DFT results

With r2SCAN+D3(BJ), we obtain for ZrHf2SSe5 (P3m1) a calculated density of 6.505 g/cm^3, a mean nearest-neighbour distance of 2.647 Å, an a of 3.742 Å, a c lattice constant of 18.43 Å and a mean Hf-site bond distance (CN = 6) of 2.640 Å. Calculations on Cd<sub>2</sub>Hg<sub>2</sub>ZnS<sub>5</sub> (R3m) with r2SCAN meta-GGA yield a calculated density of 5.789 g/cm^3, a mean nearest-neighbour distance of 2.484 Å, an a of 4.092 Å, a c lattice constant of 50.53 Å and a mean S-site bond distance (CN = 4) of 2.515 Å. Calculations on CsH<sub>2</sub>PO<sub>3</sub>S (Cm) with HSE06 hybrid DFT yield a calculated density of 2.957 g/cm^3, a mean nearest-neighbour distance of 1.542 Å, an a of 6.789 Å, a cell length b of 6.507 Å, a c lattice constant of 6.473 Å and an angle β between the conventional lattice vectors a and c of 105.0 degrees. Calculations on Ag<sub>2</sub>ZnSiSe<sub>3</sub>S (P1) with r2SCAN meta-GGA yield a calculated density of 5.186 g/cm^3, a mean nearest-neighbour distance of 2.323 Å, an a of 5.843 Å, a cell length b of 5.976 Å, a c lattice constant of 6.736 Å and an average distance d<sub>avg</sub> from Se to the 4 nearest atoms of 2.525 Å. With r2SCAN meta-GGA, we obtain for BaSr<sub>3</sub>ZnAu (Pmm2) a calculated density of 4.654 g/cm^3, a mean nearest-neighbour distance of 3.335 Å, an a of 5.477 Å, a cell length b of 5.569 Å, a c lattice constant of 7.750 Å and an average distance d<sub>avg</sub> from Sr to the 4 nearest atoms of 3.365 Å. With r2SCAN meta-GGA, we obtain for In<sub>2</sub>O (P6<sub>3</sub>mc) a calculated density of 6.751 g/cm^3, a mean nearest-neighbour distance of 2.414 Å, an a of 3.206 Å, a c lattice constant of 13.57 Å and a mean In-site bond distance (CN = 3) of 2.422 Å. When In2O (phase not stated) is measured, the density is 6.99 g/cm³. With r2SCAN meta-GGA, we obtain for MgB2O4 (Cccm) a calculated density of 3.194 g/cm^3, a mean nearest-neighbour distance of 1.579 Å, an a of 4.036 Å, a cell length b of 7.525 Å, a c lattice constant of 7.525 Å and a mean Mg-site bond distance (CN = 8) of 2.270 Å. Calculations on Mn4RhAu3 (I4/mmm) with GGA-PBEsol (remark: not the ground state) yield a calculated density of 12.59 g/cm^3, a mean nearest-neighbour distance of 2.718 Å, an a of 5.833 Å, a c lattice constant of 7.085 Å and a mean Mn-site bond distance (CN = 12) of 2.784 Å. Calculations on SrScS2Cl (C2/m) with r2SCAN meta-GGA yield a calculated density of 2.924 g/cm^3, a mean nearest-neighbour distance of 2.654 Å, an a of 13.64 Å, a cell length b of 3.834 Å, a c lattice constant of 10.08 Å and an angle β between the conventional lattice vectors a and c of 91.08 degrees. Calculations on CrB-type ScSi (Cmcm) with r2SCAN meta-GGA yield a calculated density of 3.354 g/cm^3, a mean nearest-neighbour distance of 2.600 Å, an a of 3.995 Å, a cell length b of 9.892 Å, a c lattice constant of 3.661 Å and a mean Sc-site bond distance (CN = 7) of 2.822 Å. Experiment gives ScSi (Cmcm) a density of 3.363 g/cm³ (X-ray) and a = 3.988, b = 9.882, c = 3.659 Å (powder, experimental cell quoted from ICSD 42946, on the paper's own axes). Calculations on Fe<sub>5</sub>Ru (Cmmm) with r2SCAN meta-GGA yield a calculated density of 8.579 g/cm^3, a mean nearest-neighbour distance of 2.503 Å, an a of 4.132 Å, a cell length b of 8.593 Å, a c lattice constant of 4.146 Å and a mean Ru-site bond distance (CN = 8) of 2.524 Å. Calculations on Hf<sub>3</sub>VP<sub>4</sub> (P3m1) with r2SCAN meta-GGA yield a calculated density of 8.550 g/cm^3, a mean nearest-neighbour distance of 2.541 Å, an a of 3.651 Å, a c lattice constant of 11.95 Å and a mean V-site bond distance (CN = 6) of 2.489 Å. With r2SCAN+D3(BJ), we obtain for Nb<sub>4</sub>S<sub>3</sub>Se<sub>5</sub> (P3m1) (-1.2% uniaxial strain along [1-100]) a calculated density of 5.652 g/cm^3, a mean nearest-neighbour distance of 2.526 Å, a min. Se–1NN distance of 2.578 Å, a d<sub>max</sub> from Se to its first coordination shell of 2.609 Å and an average strain perpendicular to the loading direction of 0.297 %. With r2SCAN meta-GGA, we obtain for Sc<sub>3</sub>HfTi<sub>2</sub>P<sub>6</sub> (C2/m) a calculated density of 4.724 g/cm^3, a mean nearest-neighbour distance of 2.560 Å, an a of 6.332 Å, a cell length b of 10.96 Å, a c lattice constant of 6.385 Å and an angle β between the conventional lattice vectors a and c of 109.4 degrees. With r2SCAN meta-GGA, we obtain for Mo<sub>4</sub>AlC<sub>2</sub>As (P-6m2) a calculated density of 7.918 g/cm^3, a mean nearest-neighbour distance of 2.273 Å, an a of 3.102 Å, a c lattice constant of 12.83 Å and a mean Mo-site bond distance (CN = 3) of 2.122 Å. Calculations on AgCdBi (C2/m) with r2SCAN meta-GGA yield a calculated density of 9.337 g/cm^3, a mean nearest-neighbour distance of 2.923 Å, an a of 8.679 Å, a cell length b of 4.859 Å, a c lattice constant of 8.151 Å and an angle β between the conventional lattice vectors a and c of 117.3 degrees. With GGA-PBEsol, we obtain for Fe3Se4 (Fd-3m) (remark: not the ground state) a calculated density of 6.832 g/cm^3, a mean nearest-neighbour distance of 2.282 Å, an a of 9.796 Å and a mean Se-site bond distance (CN = 4) of 2.346 Å. In experiments on Fe3Se4 (monoclinic, pseudo NiAs type, C2/m), the density is 6.52 g/cm³ (powder, 293 K, X-ray density from cell, neutron diffraction). Calculations on RbCs<sub>5</sub>P<sub>2</sub> (P3m1) with r2SCAN meta-GGA yield a calculated density of 3.712 g/cm^3, a mean nearest-neighbour distance of 3.575 Å, an a of 6.204 Å, a c lattice constant of 10.90 Å and a Cs-site bond distance averaged over the first neighbor shell of 3.929 Å. With HSE06 hybrid DFT, we obtain for SrPbAlTaO6 (F-43m) a calculated density of 8.342 g/cm^3, a mean nearest-neighbour distance of 2.097 Å, an a of 7.812 Å, an average distance d<sub>avg</sub> from Sr to the 12 nearest atoms of 2.762 Å and an average distance d<sub>avg</sub> from Pb to the 12 nearest atoms of 2.762 Å. Calculations on Ti2AuC (R-3m) with r2SCAN meta-GGA yield a calculated density of 9.114 g/cm^3, a mean nearest-neighbour distance of 2.304 Å, an a of 3.068 Å, a c lattice constant of 20.43 Å and a mean Ti-site bond distance (CN = 3) of 2.121 Å. With r2SCAN meta-GGA, we obtain for In<sub>4</sub>SiGe<sub>3</sub>O<sub>14</sub> (R-3m) a calculated density of 6.842 g/cm^3, a mean nearest-neighbour distance of 1.912 Å, an a of 6.859 Å, a c lattice constant of 16.61 Å, an average distance d<sub>avg</sub> from Si to the 6 nearest atoms of 1.793 Å and an average distance d<sub>avg</sub> from Ge to the 6 nearest atoms of 1.886 Å. With r2SCAN meta-GGA, we obtain for Na<sub>3</sub>CdF<sub>6</sub> (R3) a calculated density of 3.508 g/cm^3, a mean nearest-neighbour distance of 2.174 Å, an a of 5.698 Å, a c lattice constant of 14.92 Å and a mean Cd-site bond distance (CN = 6) of 2.143 Å. Calculations on CdZnAlIn<sub>3</sub>O<sub>8</sub> (R3m) with HSE06 hybrid DFT yield a calculated density of 6.457 g/cm^3, a mean nearest-neighbour distance of 2.002 Å, an a of 6.347 Å, a c lattice constant of 14.98 Å, an average distance d<sub>avg</sub> from In to the 4 nearest atoms of 2.147 Å and an average distance d<sub>avg</sub> from Al to the 4 nearest atoms of 1.868 Å. Calculations on Hf5Mg (P4/mmm) with r2SCAN meta-GGA yield a calculated density of 11.30 g/cm^3, a mean nearest-neighbour distance of 3.111 Å, an a of 3.133 Å, a c lattice constant of 13.72 Å and a mean Mg-site bond distance (CN = 12) of 3.225 Å. Calculations on HfZr<sub>2</sub>Ti<sub>3</sub>N<sub>6</sub> (C2/m) with r2SCAN meta-GGA yield a calculated density of 7.592 g/cm^3, a mean nearest-neighbour distance of 2.178 Å, an a of 5.418 Å, a cell length b of 9.385 Å, a c lattice constant of 5.377 Å and an angle β between the conventional lattice vectors a and c of 109.6 degrees. With r2SCAN meta-GGA, we obtain for TiMoGe (I4/mmm) a calculated density of 7.468 g/cm^3, a mean nearest-neighbour distance of 2.619 Å, an a of 3.738 Å, a c lattice constant of 13.78 Å and a mean Mo-site bond distance (CN = 8) of 2.679 Å. With r2SCAN meta-GGA, we obtain for Hg<sub>3</sub>Se<sub>2</sub>Te (Imm2) a calculated density of 7.808 g/cm^3, a mean nearest-neighbour distance of 2.705 Å, an a of 4.472 Å, a cell length b of 13.41 Å, a c lattice constant of 6.295 Å and a mean Hg-site bond distance (CN = 4) of 2.735 Å. Calculations on Cd3Zn2S5 (I-4m2) with r2SCAN meta-GGA yield a calculated density of 4.554 g/cm^3, a mean nearest-neighbour distance of 2.428 Å, an a of 3.992 Å, a c lattice constant of 28.76 Å and a mean Zn-site bond distance (CN = 4) of 2.361 Å. Calculations on Ti<sub>4</sub>Pt (R-3m) with r2SCAN meta-GGA yield a calculated density of 7.991 g/cm^3, a mean nearest-neighbour distance of 2.674 Å, an a of 4.476 Å, a c lattice constant of 13.89 Å and a mean Ti-site bond distance (CN = 14) of 2.934 Å. With r2SCAN meta-GGA, we obtain for AlInSiS (Cc) a calculated density of 3.455 g/cm^3, a mean nearest-neighbour distance of 2.433 Å, an a of 8.151 Å, a cell length b of 8.176 Å, a c lattice constant of 7.047 Å and an angle β between the conventional lattice vectors a and c of 124.2 degrees. Calculations on V<sub>2</sub>MoCr (Fm-3m) (+1.5% uniaxial strain along [110]) with r2SCAN meta-GGA yield a calculated density of 7.810 g/cm^3, a mean nearest-neighbour distance of 2.561 Å, a min. V–1NN distance of 2.559 Å and a d<sub>max</sub> from V to its first coordination shell of 2.609 Å. Calculations on K<sub>2</sub>HgBr<sub>4</sub> (C2/m) with r2SCAN meta-GGA yield a calculated density of 4.155 g/cm^3, a mean nearest-neighbour distance of 2.907 Å, an a of 14.90 Å, a cell length b of 4.416 Å, a c lattice constant of 8.443 Å and an angle β between the conventional lattice vectors a and c of 120.6 degrees.